[PBE+D3(BJ)] 2H-SnS2 in P-3m1, -1% biaxial strain in the (0001) plane: lowest optical phonon at the zone centre (negative if imaginary) = 205.1 cm⁻¹
[PBEsol] TiNbCo4Al2 in R-3m: density of states within about 0.2 eV of the Fermi level = 0.489 states/eV per atom, spin polarisation near the Fermi level = 77.74 %, largest spin moment on one atom = 0.867 μB
[PBE+D3(BJ)] BiSbSe₂Te in R3m, #160: volume = 28.9 Å³ per atom
[PBEsol] Al₂GaN₃ in Cmc2₁, #36: longest distance from Ga to its first shell of neighbours = 1.953 Å
[r2SCAN+rVV10] MnB₂ in P6/mmm, #191: calculated band gap = 0.00 eV; vs experiment: band gap = 0 eV (a metal, no gap)
[HSE06] wurtzite AlN in P63mc: calculated smallest direct gap = 5.410 eV; vs experiment: band gap = 6.2 eV (adamantine, 300 K)
[PET-OMAD-S (machine-learned potential)] Pd₂TiZrSi₄ in Pm, #6, under biaxial strain of +2% in the (100) plane, other dimensions fixed: energy relative to the unstrained cell = 11.06 meV/atom, mean in-plane stress, positive in tension = 5.437 GPa
[WC] wurtzite LiF in P63mc, -1% biaxial strain in the (0001) plane: volume = 10.0 Å³ per atom; vs experiment: unstrained LiF (Fm-3m): volume = 8.17 Å³/atom (diffraction)
[PBEsol] ZrHfSc₄Ba₂O₁₂ in Pm, #6: shortest distance from Ba to its first shell of neighbours = 2.499 Å, longest distance from Ba to its first shell of neighbours = 2.806 Å
[PBE+D2] In₃NSb₂ in Immm, #71, under an applied pressure of 4.5 GPa: density of states within about 0.2 eV of the Fermi level = 0.319 states/eV per atom
[PBE] rocksalt EuO, [111] axis strained uniaxially by +0.5% (remark: doubtful): density of states within about 0.2 eV of the Fermi level = 0.721 states/eV per atom, spin polarisation near the Fermi level = 83.70 %
[vdW-DF-cx] fluorite-type SnO₂ in Fm3̄m, #225: bulk modulus = 190 GPa; vs experiment: SnO2 (cassiterite, P42/mnm): bulk modulus = 218 GPa (isothermal)